Simulation summary

## Hg2Zn3Se5 [Imm2], (100) surface, 4.1 Å film
HISS results
calculated minimum direct energy gap: 2.962 eV

## TiHfSe4(110) surface [Imma], 7.7 Å film
hybrid DFT (HSE06) results
calculated minimum direct energy gap: 0.826 eV

## Mg5S4Se [I4/mmm], (100) surface, 5.6 Å film
hybrid DFT (HSE06) results
calculated minimum direct energy gap: 0.800 eV

## paratellurite (TeO2), (101)-oriented surface, 12.2 Å film
hybrid DFT (HSE06) results
calculated minimum direct energy gap: 3.734 eV
lab value: bulk TeO2 (alpha-TeO2 (paratellurite), P41212): smallest direct gap = 3.79 eV (powder, diffuse reflectance spectroscopy)

## GaSc3Y2N6(100) surface [C2/m], 13.7 Å film
vdW-DF-cx results
calculated minimum direct energy gap: 0.322 eV

## YBa2O3F [P4/nmm]
hybrid DFT (HSE06) results
calculated minimum direct energy gap: 4.941 eV

## HgPb2O2Cl2 [C2/m]
DFT (r2SCAN) results
calculated minimum direct energy gap: 2.924 eV

## SrCa4S5 [C2/m]
HISS results
calculated minimum direct energy gap: 4.486 eV

## AlIn4PSb4(100) surface [Imm2], 8.9 Å film
WC results
calculated minimum direct energy gap: 0.928 eV

## TlNa2PO4(100) surface [I-42m], 5.6 Å film
r²SCAN+D3(BJ) results
calculated minimum direct energy gap: 3.603 eV

## Bi5SbSe3Te6 [Cm], atomically thin sheet, 1 layer
HSE06+D3(BJ) results
calculated minimum direct energy gap: 1.503 eV

## HfSiC2 [Pmc21], (010) surface, 12.4 Å film
hybrid DFT (HSE06) results
calculated minimum direct energy gap: 1.046 eV

## Bi2SSe2 [Pnma], (001) surface, 11.2 Å film
HSEsol results
calculated minimum direct energy gap: 1.978 eV

## BiSO3F(001) surface [P2_1/m], 12.9 Å film
DFT-PBEsol results
calculated minimum direct energy gap: 2.612 eV

## Ga2SeS [Pm]
HSE06+D3(BJ) results
calculated minimum direct energy gap: 2.109 eV
directional harmonic mean hole mass ⟨1/m_h*⟩⁻¹: 0.405 m_e

## CdNaPS4 [I-4]
hybrid DFT (HSE06) results
calculated minimum direct energy gap: 4.428 eV